Computed values

orthorhombic ordered Ta0.375Nb0.625 (space group #47)
functional: MACE-MPA-0 (machine-learned potential)
remark: without LO-TO splitting
highest optical phonon frequency at Γ: 204 cm⁻¹

ZrS2, two-dimensional crystal, +1.5% uniaxial strain along a shortest lattice vector, other dimensions held
functional: WC
remark: without LO-TO splitting
highest optical phonon frequency at Γ: 339 cm⁻¹

SrGa2 (space group P6/mmm)
functional: r2SCAN
remark: without LO-TO splitting
highest optical phonon frequency at Γ: 221 cm⁻¹

BaSrTa2O6 (space group Fm-3m)
functional: SevenNet-0 (machine-learned potential)
remark: without LO-TO splitting
highest optical phonon frequency at Γ: 751 cm⁻¹

monoclinic Nb2ZrPb3O9 (space group #6)
functional: SevenNet-l3i5 (machine-learned potential)
remark: without LO-TO splitting
highest optical phonon frequency at Γ: 610 cm⁻¹

trigonal AlY2LaO6 (space group #156)
functional: MACE-MPA-0 (machine-learned potential)
remark: without LO-TO splitting
highest optical phonon frequency at Γ: 644 cm⁻¹

zinc-blende SiGe (space group F-43m), +1% biaxial strain in the (001) plane, other dimensions held
functional: PBE
remark: without LO-TO splitting
highest optical phonon frequency at Γ: 390 cm⁻¹
observed: Si0.5Ge0.5 (diamond-type random alloy, Fd-3m): highest zone-centre phonon 490 cm⁻¹ (film, 300 K, Raman scattering)

LiSbTe2 (space group P-3m1)
functional: PBEsol
remark: without LO-TO splitting
highest optical phonon frequency at Γ: 252 cm⁻¹

trigonal WHfC (space group #156)
functional: PET-OMat-S (machine-learned potential)
remark: without LO-TO splitting
highest optical phonon frequency at Γ: 634 cm⁻¹

Ga2AlSb3 (space group P3m1), +1% biaxial strain in the (10-10) plane
functional: PET-MAD-S 1.6 (machine-learned potential)
remark: without LO-TO splitting
highest optical phonon frequency at Γ: 323 cm⁻¹

O3-CoLiO2
functional: PBEsol
remark: without LO-TO splitting
highest optical phonon frequency at Γ: 587 cm⁻¹
observed: highest zone-centre phonon 595 cm⁻¹ (rhombohedral layered, Raman spectroscopy)

ordered W0.5Mo0.5Te2, two-dimensional crystal, -0.8% biaxial strain in its plane
functional: r2SCAN
remark: without LO-TO splitting
highest optical phonon frequency at Γ: 286 cm⁻¹

zinc-blende GaP (space group F-43m), -1% uniaxial strain along [110]
functional: r2SCAN
remark: without LO-TO splitting
highest optical phonon frequency at Γ: 367 cm⁻¹
observed: unstrained GaP (zinc blende, F-43m): highest zone-centre phonon 367.3 cm⁻¹ (300 K, Raman scattering)

hexagonal TiSiC2 (space group #187)
functional: rev-vdW-DF2
remark: without LO-TO splitting
highest optical phonon frequency at Γ: 783 cm⁻¹

rhombohedral ordered Hg0.5Zn0.5S0.5Se0.5 (space group #160)
functional: LDA
remark: without LO-TO splitting
highest optical phonon frequency at Γ: 308 cm⁻¹

trigonal ordered Cd0.375Hg0.625S (space group #156)
functional: Stillinger-Weber (force field)
remark: without LO-TO splitting
highest optical phonon frequency at Γ: 375 cm⁻¹

trigonal ordered ZnS0.75Se0.25 (space group #156)
functional: PBEsol
remark: without LO-TO splitting
highest optical phonon frequency at Γ: 335 cm⁻¹

tetragonal CuAgAl2Cl8 (space group #81)
functional: SevenNet-l3i5 (machine-learned potential)
remark: without LO-TO splitting
highest optical phonon frequency at Γ: 473 cm⁻¹

orthorhombic WTaN2 (space group #25), +3% biaxial strain in the (010) plane
functional: vdW-DF2
remark: without LO-TO splitting
highest optical phonon frequency at Γ: 512 cm⁻¹

tetragonal HfSiS (space group #129)
functional: AM05
remark: without LO-TO splitting
highest optical phonon frequency at Γ: 384 cm⁻¹

tetragonal ordered Ga0.25Al0.75S (space group #121)
functional: MACE-MPA-0 (machine-learned potential)
remark: without LO-TO splitting
highest optical phonon frequency at Γ: 454 cm⁻¹

InAlSb2 (space group R3m), +2.25% shear strain between [1-100] and [0001]
functional: r2SCAN
remark: without LO-TO splitting
highest optical phonon frequency at Γ: 311 cm⁻¹

orthorhombic AgLa4LiO8 (space group #65)
functional: SevenNet-0+D3(BJ) (machine-learned potential)
remark: without LO-TO splitting
highest optical phonon frequency at Γ: 663 cm⁻¹

rhombohedral ordered AuGa0.25Al1.75 (space group #160)
functional: MACE-MPA-0 (machine-learned potential)
remark: without LO-TO splitting
highest optical phonon frequency at Γ: 274 cm⁻¹